Calculations on SrHfSb2Te2 (P4mm) (-1.5% biaxial strain in the (100) plane) with PET-OMAD-S+D3(BJ) (machine-learned potential) (remark: without LO-TO splitting) yield a maximum zone-center phonon frequency (no LO-TO splitting) of 172 1/cm.

Calculations on rutile ZnF2 (P42/mnm, tetragonal) with LDA (remark: without LO-TO splitting) yield a maximum zone-center phonon frequency (no LO-TO splitting) of 546 1/cm. Experimentally, it has a highest zone-centre phonon of 522 cm⁻¹ (rutile, B2g Raman).

With PBEsol, we obtain for CoPt (Pm-3m) (remark: without LO-TO splitting) a maximum zone-center phonon frequency (no LO-TO splitting) of 208 1/cm.

With PBEsol, we obtain for vacancy-ordered double perovskite Cs2TeI6 (+1% uniaxial strain along [111]) (remark: without LO-TO splitting) a maximum zone-center phonon frequency (no LO-TO splitting) of 162 1/cm.

Calculations on Al2AsSb (P3m1) (+1% uniaxial strain along [1-100]) with PET-OMAD-S+D3(BJ) (machine-learned potential) (remark: without LO-TO splitting) yield a maximum zone-center phonon frequency (no LO-TO splitting) of 362 1/cm.

With revPBE, we obtain for wurtzite InAs (P63mc) (-1.5% biaxial strain in the (0001) plane) (remark: without LO-TO splitting) a maximum zone-center phonon frequency (no LO-TO splitting) of 205 1/cm. When InAs (P63mc) is measured, the highest zone-centre phonon is 217.2 cm⁻¹ (nanostructure, 78 K, Raman scattering).

With PBEsol, we obtain for hexagonal Na3Sb (P63/mmc) (+2.4% biaxial strain in the (11-20) plane) (remark: without LO-TO splitting) a maximum zone-center phonon frequency (no LO-TO splitting) of 193 1/cm.

Calculations on MoZrHfN3 (Imm2, orthorhombic) with MACE-MPA-0 (machine-learned potential) (remark: without LO-TO splitting) yield a maximum zone-center phonon frequency (no LO-TO splitting) of 657 1/cm.

With PBEsol, we obtain for ZnSiN2 (R3m, rhombohedral) (+2.4% biaxial strain in the (0001) plane) (remark: without LO-TO splitting) a maximum zone-center phonon frequency (no LO-TO splitting) of 973 1/cm.

Calculations on CsAsBr4 (Cmmm) with PBEsol (remark: without LO-TO splitting) yield a maximum zone-center phonon frequency (no LO-TO splitting) of 202 1/cm.

Calculations on HfZrSi2O8 (I-4m2) (at 12 GPa) with PBEsol (remark: without LO-TO splitting) yield a maximum zone-center phonon frequency (no LO-TO splitting) of 1067 1/cm. In the lab, HfZrSi2O8 (alloy, I41/amd) at ambient pressure shows a highest zone-centre phonon of 1014 cm⁻¹ (Raman spectroscopy).

With GFN1-xTB (tight binding), we obtain for SnSi3C2Ge2 (Pmm2, orthorhombic) (remark: without LO-TO splitting) a maximum zone-center phonon frequency (no LO-TO splitting) of 749 1/cm.